Calculated properties

formula & space group & system & method & remark & result & observed \\
\hline
rhombohedral β-CuCNS & - & substitutional Sn impurity at the Cu site, 1/8 substitution & hybrid DFT (HSE06) & - & calculated largest energy gap near the Fermi level 2.102 eV; calculated occupied-unoccupied gap 0.000 eV; M$_{tot}$ per cell 1 μB & CuCNS (β, R3m): optical gap = 3.6 eV (p-type, absorption edge at 345 nm, diffuse reflectance) \\
MgMnIn$_{4}$S$_{8}$ & #160 & substitutional Cl impurity at the S site (next to 3 In and 1 Mg), 1/16 substitution & hybrid DFT (HSE06) & not the ground state; doubtful: the moment doesn't fit the electron count, so bands are partly filled on this k-mesh & calculated largest energy gap near the Fermi level 0.921 eV; calculated occupied-unoccupied gap 0.000 eV; M$_{tot}$ per cell 10 μB; max. atomic spin moment m$_{s}$ 4.568 μB & - \\
BPSe$_{4}$ & #16 & substitutional S impurity at the Se site (site 1 of 2), 1/32 substitution & DD-r2SCANH & - & calculated largest energy gap near the Fermi level 2.938 eV; calculated occupied-unoccupied gap 2.938 eV & - \\
RbKAgP & #38 & - & optPBE-vdW & - & calculated largest energy gap near the Fermi level 1.197 eV; calculated occupied-unoccupied gap 1.197 eV & - \\
MgZn$_{6}$O$_{7}$ & #160 & neutral H at an interstitial site, periodic cell with 42 atoms & SOGGA & doubtful & calculated largest energy gap near the Fermi level 0.391 eV & - \\
MgHgSe$_{2}$ & #11 & neutral missing Mg atom, periodic cell with 32 atoms & DFT (LDA) & - & calculated largest energy gap near the Fermi level 0.356 eV; calculated occupied-unoccupied gap 0.000 eV & - \\
BaBPO5 & P3121 & S substituting for O (next to 1 B and 1 P), 1 in 15 & hybrid DFT (HSE06) & - & calculated largest energy gap near the Fermi level 7.004 eV; calculated occupied-unoccupied gap 7.004 eV & - \\
Tl$_{2}$ZrF$_{6}$ & #164 & - & hybrid DFT (HSE06) & - & calculated largest energy gap near the Fermi level 6.168 eV; calculated occupied-unoccupied gap 6.168 eV & - \\
AgZn2AlS4 & I-42m & Ga substituting for Al, 1 in 4 & DFT (r2SCAN) & - & calculated largest energy gap near the Fermi level 2.309 eV; calculated occupied-unoccupied gap 2.309 eV & - \\
AgNCO & #148 & - & DD-r2SCANH+SOC & - & calculated largest energy gap near the Fermi level 5.684 eV; calculated occupied-unoccupied gap 5.684 eV & - \\
CdHg2SeTe2 & Imm2 & - & r2SCANh & - & calculated largest energy gap near the Fermi level 0.229 eV; calculated occupied-unoccupied gap 0.229 eV & - \\
hexagonal Mg$_{3}$BN$_{3}$ & - & substitutional Mo impurity at the Mg site (4-fold site), 1/24 substitution & hybrid DFT (HSE06) & - & calculated largest energy gap near the Fermi level 1.619 eV; calculated occupied-unoccupied gap 1.619 eV; M$_{tot}$ per cell 2 μB & - \\
InAl3AsSb3 & P1 & neutral Al vacancy (site 2 of 3), 32-atom cell & DFT-PBEsol & - & calculated largest energy gap near the Fermi level 0.618 eV; calculated occupied-unoccupied gap 0.000 eV & - \\
CsKCl$_{2}$F$_{2}$ & #107 & neutral missing Cs atom, periodic cell with 30 atoms & HISS & - & calculated largest energy gap near the Fermi level 5.339 eV; calculated occupied-unoccupied gap 0.000 eV; M$_{tot}$ per cell 1 μB; max. atomic spin moment m$_{s}$ 0.143 μB & - \\
Sn2PtS4Se2 & - & sheet & rev-vdW-DF2 & - & calculated largest energy gap near the Fermi level 1.148 eV; calculated occupied-unoccupied gap 1.148 eV & - \\
Pb3O4 & Pbam & Nb substituting for Pb (site 1 of 2), 1 in 12 & r2SCAN0 & doubtful: the run may have ended in a false, metastable or unconverged electronic or spin state & calculated largest energy gap near the Fermi level 0.754 eV; calculated occupied-unoccupied gap 0.000 eV; M$_{tot}$ per cell 0.000 μB; max. atomic spin moment m$_{s}$ 0.000 μB & Pb3O4 (P42/mbc): band gap = 2.1 eV (n-type) \\
Ga$_{8}$PAs$_{7}$ & #3 & - & hybrid DFT (HSE06) & - & calculated largest energy gap near the Fermi level 1.532 eV; calculated occupied-unoccupied gap 1.532 eV & - \\
WMoS4 & P-6m2 & - & HSE12 & - & calculated largest energy gap near the Fermi level 1.511 eV; calculated occupied-unoccupied gap 1.511 eV & WMoS4 (alloy, P63/mmc): band gap = 1.4 eV (photoluminescence at ambient conditions) \\
ZrSn$_{4}$S$_{4}$Se$_{6}$ & #156 & neutral missing Se atom (site 5 of 6), periodic cell with 45 atoms & HSE06+D3(BJ) & - & calculated largest energy gap near the Fermi level 0.759 eV; calculated occupied-unoccupied gap 0.000 eV & - \\
SiP & #164 & neutral Si interstitial, periodic cell with 36 atoms & r2SCAN+D3(BJ) & - & calculated largest energy gap near the Fermi level 0.355 eV; calculated occupied-unoccupied gap 0.000 eV & undoped SiP (Cmc21): band gap = 1.71 eV \\
Fr3OI & P63/mmc & H substituting for O, 1 in 6 & hybrid DFT (HSE06) & - & calculated largest energy gap near the Fermi level 2.237 eV; calculated occupied-unoccupied gap 0.000 eV & - \\
HfSeHBr & - & neutral Se vacancy in a sheet, 36-atom cell & EV93 & doubtful & calculated largest energy gap near the Fermi level 1.083 eV & - \\
MgZn4Se5 & I-4 & neutral Se vacancy (next to 1 Mg and 3 Zn), 30-atom cell & DD-PBE0 & - & calculated largest energy gap near the Fermi level 2.685 eV; calculated occupied-unoccupied gap 2.685 eV & - \\
K4InBr5 & I4/m & S substituting for Br (next to 2 In and 4 K), 1 in 20 & GW (G0W0@r2SCAN) & - & calculated largest energy gap near the Fermi level 2.288 eV; calculated occupied-unoccupied gap 1.758 eV & - \\
CdAs$_{2}$ & #33 & neutral missing Cd atom, periodic cell with 24 atoms & hybrid DFT (HSE06) & - & calculated largest energy gap near the Fermi level 1.324 eV; calculated occupied-unoccupied gap 0.000 eV & undoped CdAs2 (I4122): band gap = 1.0 eV (298 K) \\
BaP$_{10}$ & #36 & substitutional Pb impurity at the P site (site 6 of 8), 1/60 substitution & r2SCAN+rVV10 & - & calculated largest energy gap near the Fermi level 0.827 eV; calculated occupied-unoccupied gap 0.000 eV & - \\
In$_{2}$Ga$_{4}$P$_{5}$As & #156 & substitutional Pb impurity at the Ga site (site 2 of 4), 1/16 substitution & sX-LDA & - & calculated largest energy gap near the Fermi level 0.202 eV; calculated occupied-unoccupied gap 0.000 eV & - \\
Ag$_{3}$SbS$_{2}$Se$_{2}$ & #5 & substitutional Br impurity at the S site, 1/8 substitution & hybrid DFT (HSE06) & - & calculated largest energy gap near the Fermi level 0.746 eV; calculated occupied-unoccupied gap 0.000 eV & - \\
K$_{2}$H$_{2}$FeOF$_{5}$ & #15 & - & HISS & - & calculated largest energy gap near the Fermi level 6.253 eV; calculated occupied-unoccupied gap 6.253 eV; max. atomic spin moment m$_{s}$ 4.298 μB & - \\
MoO$_{3}$ & #1 & neutral missing Mo atom (site 2 of 4), periodic cell with 32 atoms & DFT (r2SCAN) & - & calculated largest energy gap near the Fermi level 1.521 eV; calculated occupied-unoccupied gap 0.436 eV & undoped MoO3 (orthorhombic alpha-MoO3, Pnma): band gap = 3.2 eV \\
Al$_{3}$B$_{5}$N$_{5}$P$_{3}$ & #8 & - & HSE06+D3(BJ) & - & calculated largest energy gap near the Fermi level 1.578 eV; calculated occupied-unoccupied gap 1.578 eV & - \\
Li$_{5}$NBr$_{2}$ & #71 & substitutional Cl impurity at the Br site, 1/8 substitution & B1WC & - & calculated largest energy gap near the Fermi level 3.252 eV; calculated occupied-unoccupied gap 3.252 eV & - \\